Simulation summary

Task: estimate the MACE-MPA-0 (machine-learned potential) result for cubic AuMn4Ta (space group F-43m).
Answer: atomic volume 13.1 Å³ per atom

Task: estimate the r²SCAN result for cubic GaCu2Fe (space group Fm-3m) (at 6 gigapascals).
Answer: atomic volume 12.0 Å³ per atom

Task: estimate the EAM (force field) result for MgZrPd2 (space group I-4m2).
Answer: atomic volume 18.5 Å³ per atom

Q: What does MACE-MPA-0 (machine-learned potential) give for orthorhombic ordered InP0.25As0.25Sb0.5 (space group Aem2) (at 2 gigapascals)?
A: The atomic volume is 30.6 Å³ per atom.

Task: estimate the PET-OMat-S (machine-learned potential) result for tetragonal ScAsS (space group P4/nmm).
Answer: atomic volume 18.4 Å³ per atom

Task: estimate the PET-MAD-S 1.6 (machine-learned potential) result for tetragonal Ta2Si (space group I4/mcm) (+1.6% strain applied along the [100] axis).
Answer: atomic volume 16.1 Å³ per atom

Q: What does r²SCAN give for Ba6Au3Sb2As (space group C2/m) (C2/m order)?
A: The atomic volume is 34.1 Å³ per atom.

Task: estimate the TM result for tetragonal Pd5PtAs (space group P4/mmm) ((001) biaxial strain, ε = -0.75%).
Answer: atomic volume 15.3 Å³ per atom

Q: What does r²SCAN give for trigonal Ni12Zr2Si7 (space group P-3) ((11-20) biaxial strain, ε = -1.2%)?
A: The atomic volume is 12.1 Å³ per atom.

When unstrained C14H8Hg2I4S6 (P-1) is measured, the volume is 17.91 Å³/atom (100 K, diffraction).
Task: estimate the PET-OMat-S+D3(BJ) (machine-learned potential) result for triclinic C14H8Hg2I4S6 (space group P-1) ((001) biaxial strain, ε = +2.25%).
Answer: atomic volume 18.1 Å³ per atom

Q: What does GGA-PBEsol give for tetragonal Zn4Ag4Cu (space group I4/mmm)?
A: The atomic volume is 14.8 Å³ per atom.

Q: What does r²SCAN give for trigonal In2PdNi2 (space group P3m1)?
A: The atomic volume is 16.4 Å³ per atom.